formula	symmetry	case	experiment	theory	remark	calculated band gap [eV]
InGaAl₂O₆	P3̄m1, no. 164	(101̄0) surface plane, 5.5 Å film	-	PBE+D3(BJ)	-	1.7
SrCdGeTe₄	P4̄2m, no. 111	(100) surface plane, 21.0 Å film	-	DFT (PBE)	-	0.3
Bi2GaSbS6	-	sheet	-	HSEsol	-	1.5
LaPd₂Ge₂	I4/mmm, no. 139	(100) surface plane, 8.8 Å film	bulk LaPd2Ge2 (I4/mmm): band gap 0 eV (a metal, no gap)	DFT (PBE)	-	0.0
wurtzite AlN	-	-	band gap 6.2 eV (2H, 300 K)	HSE06@PBE	-	5.4
Sc₂AlN₃	I4/mmm, no. 139	(001) surface plane, 19.5 Å film	-	DFT-LDA	doubtful: so small a gap may close between the k-points	0.0
B3 AlP	-	(110) surface plane, 9.7 Å film	bulk AlP (zincblende, F-43m): band gap 2.45 eV (298 K, indirect)	HSE06 hybrid DFT	-	1.7
LaI₂	I4/mmm, no. 139	nanosheet, 3 layers	bulk LaI2 (I4/mmm): band gap 0 eV (metallic, no gap)	PBEsol+D3(BJ)	-	0.0
AgCuAs2S2	Pmn21	(100) surface, 3.9 Å film	-	DFT (PBE)	-	0.4
Na₂ZrSe₃	P1̄, no. 2	-	-	HSE06@PBE	-	2.3
zincblende GaN	-	(110) surface plane, 11.3 Å film	bulk GaN (zincblende, F-43m): band gap 3.3 eV (0 K)	GLLB-SC	-	2.9
TiSnSe₄	Pmn2₁, no. 31	-	-	rVV10	-	0.0
Zn₂SSe	R3m, no. 160	(112̄0) surface plane, 5.8 Å film	-	PBE0@PBE	-	3.9
AuTeI	P21/c	-	optical gap 0.9 eV (approximate value, spectral reflectance)	HSE06@PBE	-	1.6
CsCd4P3	R-3m	(11-20) surface, 4.3 Å film	-	PBE+D3(BJ)	-	1.3
defect chalcopyrite CdGa₂Se₄	-	-	band gap 2.43 eV	r2SCAN meta-GGA	-	2.0
α-SnS	Pnma, no. 62	(010) surface plane, 4.0 Å film	bulk SnS (Pnma): band gap 1.06 eV (single crystal, XPS and inverse photoemission)	HSE06@PBE	-	1.8
HfSnO₄	Cmmm, no. 65	(010) surface plane, 6.8 Å film	-	DFT-LDA	-	2.6
BaScO₂I	Cmcm, no. 63	(100) surface plane, 12.1 Å film	-	HSEsol	-	2.9
MgZnO2	P3m1	(11-20) surface, 4.9 Å film	MgZnO2 (alloy, P63mc): band gap 4.5 eV (film)	HSE06 hybrid DFT	-	3.8
3R-MoSe₂	-	nanosheet, 2 layers	MoSe2 (3-layer polytype, R3m): optical gap 1.4 eV (nanostructure, 2 layers, 4 K, photoluminescence)	GLLB-SC	-	1.7
BaSrC₄N₄S₄	C2, no. 5	-	-	DFT (PBEsol)	-	3.7
CaCdBr4	C2/m	sheet, 2 layers	-	HSEsol	-	4.4
SnSi₃	R3m, no. 160	(112̄0) surface plane, 8.1 Å film, hydrogen-capped	-	DFT (PBEsol)	-	1.1